Al1 Fe1 La2 O6 in No. 123
functional: LDA
DOS within ~0.2 eV of EF: 0.267 states/eV per atom
spin polarization ratio near the Fermi energy: -55.95 %

As1 P1 Ta2 in No. 44, -1% biaxial strain in the (001) plane
functional: r2SCAN
DOS within ~0.2 eV of EF: 0.121 states/eV per atom
E(ε) − E(0): 4.022 meV atom⁻¹
average of the two in-plane principal stresses (tension taken as positive): -3.878 GPa

Nb1 Ta1 W2 in No. 10, -3% uniaxial strain along [100]
functional: vdW-DF-cx
DOS within ~0.2 eV of EF: 0.637 states/eV per atom

Si1 Sn1 in No. 8, +1.5% uniaxial strain along [010]
functional: PBE+SOC
DOS within ~0.2 eV of EF: 0.066 states/eV per atom

B2 Co1 Fe1 in No. 11, +1% uniaxial strain along [100]
functional: PBE
DOS within ~0.2 eV of EF: 0.648 states/eV per atom
spin polarization ratio near the Fermi energy: -66.76 %
maximum atom-resolved spin moment: 1.106 μB
E(ε) − E(0): 0.766 meV atom⁻¹
uniaxial tensile stress (negative in compression): 3.154 GPa

SbBN2 in Pmmn, at 4.5 GPa
functional: LDA
DOS within ~0.2 eV of EF: 0.293 states/eV per atom

C1 Mn3 Sn1 in No. 221, +1% biaxial strain in the (001) plane
functional: PBEsol
DOS within ~0.2 eV of EF: 0.859 states/eV per atom
spin polarization ratio near the Fermi energy: -31.45 %
maximum atom-resolved spin moment: 1.169 μB
experimental value: unstrained C1 Mn3 Sn1 (cubic antiperovskite, Pm-3m): ordered moment = 2.4 μB (powder, for Mn, neutron diffraction)

Ag2 Al3 Ni1 in No. 123, +1.5% biaxial strain in the (001) plane
functional: PBEsol
DOS within ~0.2 eV of EF: 0.219 states/eV per atom
E(ε) − E(0): 1.994 meV atom⁻¹
average of the two in-plane principal stresses (tension taken as positive): 1.450 GPa

Fe1 H1 Se2 in No. 58, +4.5% biaxial strain in the (100) plane
functional: PBE
DOS within ~0.2 eV of EF: 0.350 states/eV per atom
spin polarization ratio near the Fermi energy: 26.15 %
maximum atom-resolved spin moment: 0.837 μB

Nb1 P2 Ta1 in No. 25, -2% uniaxial strain along [010]
functional: PBEsol
remark: doubtful
DOS within ~0.2 eV of EF: 0.111 states/eV per atom

L12 Ni3Ge, at 6 GPa
functional: SCAN
remark: doubtful
DOS within ~0.2 eV of EF: 0.481 states/eV per atom

Ge1 Ni1 Si1 Ta1 in No. 6
functional: PW91
DOS within ~0.2 eV of EF: 0.423 states/eV per atom

C3 Ge1 Pb4 in No. 38, +1% uniaxial strain along [001]
functional: revPBE+D3(BJ)
DOS within ~0.2 eV of EF: 0.165 states/eV per atom

Ga1 In3 P4 in No. 47
functional: r2SCAN
DOS within ~0.2 eV of EF: 0.338 states/eV per atom

S4 Ta1 W1 in No. 187, +3% biaxial strain in the (0001) plane, other dimensions held
functional: rev-vdW-DF2
DOS within ~0.2 eV of EF: 0.440 states/eV per atom
E(ε) − E(0): 27.01 meV atom⁻¹
average of the two in-plane principal stresses (tension taken as positive): 7.351 GPa

C1 Si3 Sn2 in No. 156, +1.5% biaxial strain in the (0001) plane
functional: rev-vdW-DF2
DOS within ~0.2 eV of EF: 0.112 states/eV per atom
E(ε) − E(0): 4.520 meV atom⁻¹
average of the two in-plane principal stresses (tension taken as positive): 2.344 GPa

rock-salt LaS in Fm-3m
functional: LDA
DOS within ~0.2 eV of EF: 0.537 states/eV per atom
mean magnitude of the group velocity on the Fermi surface: 7.317 10⁵ m/s
arithmetic mean of the Voigt and Reuss shear moduli: 44.35 GPa
Hill Young's modulus EH: 115.2 GPa
C11: 235.6 GPa
C12: 25.70 GPa

Ag (silver)
functional: PBEsol
DOS within ~0.2 eV of EF: 0.262 states/eV per atom
mean magnitude of the group velocity on the Fermi surface: 14.18 10⁵ m/s

O5 V1 W1 in No. 38
functional: PBE
DOS within ~0.2 eV of EF: 0.309 states/eV per atom
spin polarization ratio near the Fermi energy: 75.39 %
maximum atom-resolved spin moment: 0.922 μB

ZrBr3 in P63/mcm
functional: PBE+D3(BJ)
remark: doubtful
DOS within ~0.2 eV of EF: 0.399 states/eV per atom

Ag5CuSn2 in Pm, -1% uniaxial strain along [100]
functional: r2SCAN
DOS within ~0.2 eV of EF: 0.239 states/eV per atom

Cu3 Pt1 in No. 166
functional: PBEsol
DOS within ~0.2 eV of EF: 0.334 states/eV per atom
mean magnitude of the group velocity on the Fermi surface: 8.668 10⁵ m/s
unscreened plasma energy averaged over polarisation directions: 7.341 eV
basal-plane Drude plasma energy ħω_p: 7.774 eV
c-axis Drude plasma frequency: 6.388 eV
bulk resistivity × MFP, directional mean: 8.162 10⁻¹⁶ Ω m²

rock-salt indium monotelluride, at 2 GPa
functional: r2SCAN
DOS within ~0.2 eV of EF: 0.453 states/eV per atom
mean magnitude of the group velocity on the Fermi surface: 9.991 10⁵ m/s

Co1 Mn1 Ni3 Pd3 in No. 99, -2% uniaxial strain along [001]
functional: PBE
DOS within ~0.2 eV of EF: 1.121 states/eV per atom
spin polarization ratio near the Fermi energy: -65.52 %
maximum atom-resolved spin moment: 3.582 μB
E(ε) − E(0): 1.884 meV atom⁻¹
uniaxial tensile stress (negative in compression): -2.177 GPa